At the GGA-PBE level, Ta₂AlLuO₈ [P2] shows a harmonic mean of the directional hole effective masses of 1.928 mₑ. At the GGA-PBE level, Mo₂WReS₈ [P6̄m2] (remark: doubtful: it includes the strain energy of another functional's geometry) shows a heat of formation of -0.76 eV atom⁻¹. At the GGA-PBEsol level, NbZrPb₂O₆ [P4/mmm] shows a mean density of states in a window of roughly ±0.2 eV centred on EF of 0.324 states/eV per atom. At the vdW-DF-cx level, ZnNi [R3̄m] (lattice parameters set to CuZn values) shows a mean density of states in a window of roughly ±0.2 eV centred on EF of 0.830 states/eV per atom and a maximum spin magnetic moment on a single atom of 0.000 Bohr magnetons. At the LDA level, rock-salt SnTe [Fm-3m] shows a compression modulus of 51 GPa. Experimentally, it has a bulk modulus of 37.8 GPa (isotropic average of measured elastic constants). At the LDA level, TiHf₃S₈ [Cmmm] (remark: doubtful) shows a mean density of states in a window of roughly ±0.4 eV centred on EF of 0.399 states/eV per atom. At the GGA-PBEsol level, Heusler Ni2MnSn [Fm-3m] shows a heat of formation of -0.17 eV atom⁻¹. Experimentally, it has a formation enthalpy of -118.8 kJ/mol (298 K, direct reaction calorimetry). According to GGA-PBEsol, MgGeO₃ [R32] (-2.4% biaxial strain parallel to (0001)) has an electron effective mass m* of 0.32 mₑ. At the GGA-PBEsol level, Zr₂SrBaO₆ [Imm2] shows a distance from Ba to its farthest first-shell neighbor of 3.226 Å. According to GGA-PBE, Zn₃MgO₄ [I4̄2m] (+1.5% biaxial strain parallel to (001)) has a calculated electronic band gap of 1.21 eV. As measured, Mg0.25Zn0.75O (alloy, wurtzite, P63mc) has a band gap of 3.8 eV (film, 300 K, optical absorption). According to LDA (VWN), ReMoTe₄ [P6̄m2] (at 4.5 GPa) has a magnetic moment of 0.00 Bohr magnetons per atom. At the revPBE+D3(BJ) level, Cu₃PSb [P6̄m2] (at 10 GPa) shows a volume of 16.4 Å^3/atom. At the GGA-PBEsol level, wurtzite BN shows an ε(0) of 6.8. Experiment gives BN (phase not stated) a static permittivity of 7.1. At the GGA-PBE level, AlGaIn₂O₆ [Cm] (-0.5% biaxial strain parallel to (100)) (remark: doubtful) shows a harmonic mean of the directional hole effective masses of 3.785 mₑ. At the GGA-PBEsol level, Fe₄CrB₂Si [I4/mcm] (at 5 GPa) shows a volume of 9.3 Å^3/atom. At the r²SCAN level, TiN (-1.5% biaxial strain parallel to (001)) shows a volume of 9.3 Å^3/atom. When unstrained TiN (Fm-3m) is measured, the volume is 9.51 Å³/atom (diffraction).